First-principles data

At the CHGNet 0.3.0+D3(BJ) (machine-learned potential) level, InGa3P3As [No. 160] (-1.5% isotropic strain within the (0001) plane) shows a volume of 21.6 Å3/atom.
At the DFT-r2SCAN level, Bi2OS2 [No. 72] (+4.5% shear, axes [100] and [001]) shows a calculated bandgap energy of 1.73 eV. Measurements on Bi2OS2 (P4/nmm) find an optical gap of 0.99 eV (from a Tauc plot that assumes a direct transition, at an unstated temperature, by diffuse reflectance, on a powder).
According to DFT-r2SCAN, MgY2Rh2 [No. 71] (at p = 6 GPa) (remark: without LO-TO splitting) has a highest Γ-point phonon frequency of 346 cm-1.
According to DFT-PBEsol, WAlO4 [No. 12] (+1% isotropic strain within the (010) plane) (remark: without LO-TO splitting) has a highest Γ-point phonon frequency of 852 cm-1.